hybrid DFT (HSE06) run on K3NaZnP14 [P1, No. 1] finished: calculated E_gap = 2.87 eV
PBE0 run on litharge-type SnO finished: calculated E_gap = 1.40 eV [expt.: band gap 0.7 eV]
DFT (r2SCAN) run on Cs2SiP2 [Ibam, No. 72] finished: modulus of rigidity (G) = 9 GPa, E-modulus = 22 GPa
hybrid DFT (HSE06) run on CaLaNb2O3N3 [Pm, No. 6] finished: calculated minimum direct band gap = 2.61 eV, calculated band gap including spin-orbit coupling = 2.61 eV, D_calc = 5.84 g/cc, ΔE vs. competing phases = 36 meV atom⁻¹
r2SCAN+rVV10 run on HgCd2Te2Se [Cmc21, No. 36] finished: net magnetic moment μ = 0.00 μB/atom
r2SCAN+rVV10 run on VTcTe [F-43m, No. 216] finished: bulk elastic modulus = 174 GPa
hybrid DFT (HSE06) run on AgMgF5 [P-1, No. 2] finished: calculated minimum direct band gap = 3.26 eV
r2SCAN+rVV10 run on Cs2PtSe16 [P-4b2], temperature: 300 finished: phonon thermal conductivity along the c axis at room temperature from r2SCAN Boltzmann transport calculations = 0.23 W m⁻¹ K⁻¹
the Bethe-Salpeter equation (on r2SCAN's bands) run on Mg6(NO3)(OH)7F4 [P21, No. 4] finished: S1 exciton binding energy (BSE) = 3.976 eV, E(first non-dark singlet) − E(S1) = 3342 meV, ΔEST = 505.3 meV
r2SCAN, with independent particles run on BiSb [R3m] finished: extinction coefficient k of the film at 193 nm = 1.54, film RI at 193 nm = 0.89
DFT (r2SCAN) run on Zn3Be2S5 [Cm, No. 8], (010)-oriented surface finished: surface energy per unit area = 0.54 J/m²
r2SCAN+U run on BiCu2O4 [I41/a, No. 88] finished: V/N = 11.6 Å^3/atom
phonons at Γ and the response to a field (r2SCAN+rVV10) run on Ag3Au3Sn10P12 [R3m, No. 160], temperature: 600, bands: hse06, carriers: holes, doping: 19 finished: ε_static as supplied to AMSET = 22.4, polar phonon effective energy ħω_eff = 14 meV
r2SCAN with independent particles and HSE06's gap run on K2Ag2US4 [C2/m, No. 12] finished: spread of the absorption onset energy E_onset between polarisations = 0.18 eV, ion-clamped dielectric constant within the independent-particle approximation (IPA) = 4.96, theoretical maximum solar cell efficiency for a film 30 nm thick = 1.7 %, α at λ = 589 nm = 0.00 per μm
Meep, on r2SCAN with the gap of HSE06 run on SrBi4Ta2O11Te [Pmc21] finished: extinction ratio of the wire grid at 248 nm = 45.2 dB, optical transmission through the wire-grid polarizer (WGP) at 248 nm = 42 %
DFT (r2SCAN) run on Sc3ON [R-3], (02-21) surface finished: WF = 3.09 eV
DFT (r2SCAN) run on Ni3Sb [I4/mmm] finished: formation enthalpy = -0.11 eV/atom [expt.: Ni3Sb (δ, Pmmn): formation enthalpy -75.3 kJ/mol, or -0.195 eV/atom]
r2SCAN+rVV10 run on LiPtSe [F-43m], (311) surface finished: surface energy per unit area = 0.14 J/m²
DFT (r2SCAN) run on Fe3Pd [Pm-3n, No. 223] finished: net magnetic moment μ = 2.29 μB/atom
DFT (r2SCAN) run on Sc9Al3O2 [P-3m1, No. 164] finished: net magnetic moment μ = 0.26 μB/atom
r2SCAN+rVV10 run on ordered Ga0.25Al0.75Sb [I-42m, No. 121], temperature: 300 finished: lattice thermal conductivity along the most conductive direction at room temperature (BTE, r2SCAN) = 40.79 W m⁻¹ K⁻¹, directionally averaged lattice thermal conductivity κl at room temperature for a monoisotopic composition (Peierls–Boltzmann equation, r2SCAN) = 41.16 W m⁻¹ K⁻¹, four-phonon scattering rate of heat-carrying phonons normalized to their total rate at room temperature (Boltzmann equation, r2SCAN functional) = 16.8 %, cutoff MFP giving half of the total lattice thermal conductivity at room temperature by the BTE with the r2SCAN meta-GGA = 929.8 nm, lattice thermal conductivity along the a axis at room temperature from the Boltzmann transport equation with r2SCAN = 40.79 W m⁻¹ K⁻¹, κL along b at room temperature (r2SCAN, phonon BTE) = 40.79 W m⁻¹ K⁻¹
r2SCAN+U run on FeRhO3 [R-3] finished: V/N = 10.4 Å^3/atom
DFT (r2SCAN) run on AlCrP2O2N4 [P21/m, No. 11], temperature: 300, grain: 20 (remark: without scattering by spins) finished: lattice thermal conductivity along the most conductive direction at room temperature (BTE, r2SCAN) = 89.99 W m⁻¹ K⁻¹, directionally averaged lattice thermal conductivity κl at room temperature for a monoisotopic composition (Peierls–Boltzmann equation, r2SCAN) = 63.07 W m⁻¹ K⁻¹, lattice thermal conductivity along the a axis at room temperature from the Boltzmann transport equation with r2SCAN = 37.53 W m⁻¹ K⁻¹, κL along b at room temperature (r2SCAN, phonon BTE) = 89.99 W m⁻¹ K⁻¹, phonon thermal conductivity along the c axis at room temperature from r2SCAN Boltzmann transport calculations = 61.14 W m⁻¹ K⁻¹
r2SCAN+rVV10 run on KAu8Ga14 [I4mm, No. 107] finished: modulus of rigidity (G) = 17 GPa, E-modulus = 48 GPa